Computed values

crystal & symmetry & case & functional & remark & result & experiment \\
\hline
Sn₂Zr & Fddd & - & DFT (LDA) & - & density of states within about 0.2 eV of the Fermi energy 0.338 states/eV per atom & - \\
TiRu4Pt & F-43m & - & DFT (LDA) & - & density of states within about 0.2 eV of the Fermi energy 1.650 states/eV per atom & - \\
Lu6TeO12 & R-3 & - & hybrid DFT (HSE06) & - & theoretical direct gap Eg,dir 4.789 eV & - \\
ZnCd₂Se₃ & Cmc2₁ & lattice fixed to that of Cd₂ZnS₃ & GW (G₀W₀@r²SCAN) & - & theoretical bandgap energy 2.2 eV & unstrained ZnCd2Se3 (alloy, P63mc): band gap = 1.99 eV (295 K, photoluminescence) \\
Ga4PAsSb2 & Amm2 & - & DFT-PBEsol & - & V/N 25 Å^3/atom & - \\
TiS2 & I41/amd & - & PBEsol+DMFT & - & max. long-lived d moment (PM state) 0.000 μ_B; maximum short-time (τ = 0) d-shell moment 1.460 μ_B; ratio of the quasiparticle effective mass to the band mass 1.046 & - \\
NiBaPF & P4/nmm & - & optPBE-vdW & - & E_f -2.0 eV atom⁻¹ & - \\
AlCuCo & P4/nmm & - & SevenNet-0 (machine-learned potential) & - & V/N 12 Å^3/atom & - \\
PtBaTe & P-6m2 & - & LDA (VWN) & doubtful & mean Fermi velocity ⟨vF⟩ 3.059 10⁵ m/s & - \\
Si₂Sb₂Te₃Se₃ & P1 & - & MACE-MPA-0+D3(BJ) (machine-learned potential) & - & incompressibility 23 GPa & - \\
VTaNbIr & F-43m & - & mBEEF & - & density of states within about 0.2 eV of the Fermi energy 0.508 states/eV per atom & - \\
LiNaK₂SSe & Pmm2 & (100) biaxial strain, ε = -1% & WC & - & V/N 25 Å^3/atom & - \\
SnOsNbLi & F-43m & - & DFT-PBEsol & - & E_f -0.3 eV atom⁻¹ & - \\
Hg₂Ca₃P₄ & C2/m & lattice fixed to that of Ca₃Zn₂P₄ & rVV10 & - & density of states within about 0.2 eV of the Fermi energy 0.105 states/eV per atom & - \\
Al₃NiIr₂Ti₃ & P-62m & ε_biax = +4.5% in the (0001) plane, all other strains zero & DFT (r2SCAN) & - & average nearest-neighbour interatomic distance 2.620 Å; d_min(Al–first shell) 2.475 Å; distance from aluminum to the furthest atom in its first coordination sphere 2.475 Å & - \\
PdLuBa₂O₆ & Fm-3m & - & r²SCAN+rVV10 & - & V/N 14 Å^3/atom & - \\
In₃P₂As & Pmn2₁ & - & DFT-PBEsol & doubtful: the gap is so narrow that the bands may be crossed or inverted & theoretical bandgap energy 0.1 eV & - \\
PdAl4Si & R-3m & - & revTPSS & doubtful: it includes the strain energy of another functional's geometry & E_f -0.2 eV atom⁻¹ & - \\
SnMo₄PN₂ & P-6m2 & - & AM05 & - & density of states within about 0.2 eV of the Fermi energy 0.448 states/eV per atom & - \\
antiperovskite Mg₃NAs & Pm-3m & - & DFT-PBEsol & without LO-TO splitting & highest-frequency Γ mode without LO–TO splitting 553 cm-1 & - \\
Sn3S2Se4 & Cm & +1.5% biaxial strain in the (001) plane, other dimensions held & TASK & - & theoretical bandgap energy 1.5 eV & - \\
Ba2La2O5 & C2/m & - & MACE-MPA-0 (machine-learned potential) & - & V/N 20 Å^3/atom & - \\
AlCuNi₂ & I4/mmm & (001) biaxial strain, ε = -1% & DFT-PBEsol & - & V/N 11 Å^3/atom & - \\
Al₃Rh & Pmmn & - & DFT-PBEsol & - & transverse sound velocity vt of the polycrystalline aggregate 3.588 km s⁻¹; θD^el 491.6 K & - \\
Hg₃SSe₂ & Cc & - & MACE-MPA-0 (machine-learned potential) & - & V/N 30 Å^3/atom & - \\
Ag₂YLaTe₄ & P2₁ & - & hybrid DFT (HSE06) & - & theoretical density 6.267 g/cc; average nearest-neighbour interatomic distance 2.935 Å; unit-cell parameter a 4.709 Å; lattice parameter b 14.87 Å; c 7.219 Å; angle between the a and c axes of the conventional cell 90.41 deg & - \\
Zn₃Rh₆NbHf₂ & Immm & uniaxially strained by -0.75% along [010] & DFT (r2SCAN) & - & lowest optical phonon frequency at Γ (imaginary shown as negative) 77.69 cm-1 & - \\
GaNa₄I₃Cl₂ & Cm & - & r²SCAN+rVV10 & - & E_f -1.6 eV atom⁻¹ & - \\
tetragonal SiS2 & I-42d & - & WC & - & V/N 22 Å^3/atom & volume = 21.34 Å³/atom (diffraction) \\
GaAsS4 & I-4 & - & PET-MAD-S 1.6+D3(BJ) (machine-learned potential) & - & GH 17.12 GPa; Young's modulus E in the Hill approximation 42.21 GPa; elastic stiffness constant C11 44.25 GPa; elastic stiffness constant C12 5.10 GPa; elastic stiffness constant C13 26.63 GPa; elastic stiffness constant C33 48.05 GPa & - \\
Mg₂BN₂I & C2/c & - & hybrid DFT (HSE06) & - & I-site bond length averaged over the 2 nearest neighbours 2.919 Å & - \\
ordered Ga₀.₂₅Al₀.₇₅N & R-3m & uniaxially strained by +1.5% along [1-100] & hybrid DFT (HSE06) & - & theoretical bandgap energy 4.4 eV & Ga0.25Al0.75N (alloy, wurtzite, P63mc): band gap = 5.25 eV (film, 300 K, deep-UV photoluminescence) \\